DFT results

Zr2Ni (I4/mcm, no. 140), neutral zirconium on the nickel site, 24-atom cell by LDA -> DOS within ~0.4 eV of EF 1.084 states/eV per atom
BiSbSTe2 (R3m), sheet, 2 layers by HSE06 (remark: doubtful) -> conduction band minimum below the vacuum level 5.43 eV
Ga3TeSe2, sheet by revPBE+D3(BJ) (remark: doubtful: it includes the strain energy of another functional's geometry) -> enthalpy of mixing from the two-dimensional end members GaSe and GaTe of the same structure type 5.176 meV per atom
B20 MnSi (P213, no. 198), neutral silicon vacancy, 32-atom cell, Mn-rich by PET-OMat-S (machine-learned potential) -> formation enthalpy 1.73 eV
TiSiO4 (Cmmm) by HSE03 -> calculated direct band gap 2.365 eV
AlInP2 (P-4m2, no. 115) by WC -> Debye temperature from elastic constants 374.3 K
AgCuAl2 (Pmm2, no. 25) by PBE -> a-axis lattice constant 2.897 Å, b 4.244 Å, unit cell dimension c 4.997 Å
SnCuO2 (P4mm, no. 99) by LDA -> DOS within ~0.2 eV of EF 0.449 states/eV per atom, ⟨vF⟩ 3.169 10⁵ m/s
Mg2AlNbO6 (R3, no. 146) by LDA -> calculated largest energy gap near the Fermi level 3.862 eV, calculated HOMO-LUMO gap 3.862 eV
(110)-oriented Ru2CoNi surface (Pmmm, no. 47), 4.2 Å film by r²SCAN -> calculated VBM–CBM gap 0.00 eV
W2Mo (Cmme, no. 67) by LDA -> a-axis lattice constant 3.135 Å, b 4.442 Å, unit cell dimension c 13.26 Å, calculated density 16.68 g/cm^3, mean NN distance 2.705 Å, closest atom–atom distance 2.692 Å
Ge4SSe3 (Pmc21), sheet, 2 layers by HSE06@PBE (remark: doubtful) -> IP 4.88 eV
TiVO4 (P-421m) by vdW-DF-cx -> net magnetic moment μ 0.17 μB per atom
La4N2S3 (Pnnm, no. 58) by PBE -> a-axis lattice constant 6.805 Å, b 15.59 Å, unit cell dimension c 4.082 Å, calculated density 5.213 g/cm^3, mean NN distance 2.576 Å, closest atom–atom distance 2.360 Å; vs observed: a = 6.42, b = 15.814, c = 4.099 Å (single crystal, single-crystal X-ray diffraction, on the paper's own axes)
Sn2Ge5Si (P3m1, no. 156), neutral tin vacancy (next to 4 Ge), 32-atom cell, from the pure elements by PBE (remark: doubtful: it includes the strain energy of another functional's geometry) -> formation enthalpy 1.23 eV
alpha-V2O5 (Pmmn), (010) surface, 17.5 Å film by PBE (remark: doubtful: it includes the strain energy of another functional's geometry) -> surface formation energy 0.45 J m-2
(101)-oriented CoNiSi4 surface (P4/mmm, no. 123), 9.3 Å film by PBE -> mean NN distance 2.309 Å, distance between the top and bottom atomic planes of the slab 7.691 Å, closest atom–atom distance 2.282 Å
KNaF2 (R-3m), (11-20) surface, 3.5 Å film by PBEsol -> IP 6.10 eV
(010)-oriented α-SnS surface (Pnma, no. 62), 10.1 Å film by LDA (remark: doubtful) -> surface formation energy 0.61 J m-2
InSbTe3 (R3m, no. 160), isolated sheet, 2 layers by PBE+D4 (remark: doubtful) -> work function φ 4.48 eV
SnGeSTe (R3m), (11-20) surface, 6.2 Å film by PBEsol -> IP 4.51 eV
(100)-oriented Ga3As2Sb surface (Imm2, no. 44), 4.1 Å film by PBEsol -> mean NN distance 2.440 Å, distance between the top and bottom atomic planes of the slab 2.973 Å, closest atom–atom distance 2.401 Å
(010)-oriented Na2Au2PbGe surface (Cm, no. 8), 9.3 Å film by PBE -> surface formation energy 0.48 J m-2
LiFeP (P4/nmm, no. 129), arsenic replacing phosphorus, 1 in 8 by rev-vdW-DF2 -> DOS within ~0.4 eV of EF 0.522 states/eV per atom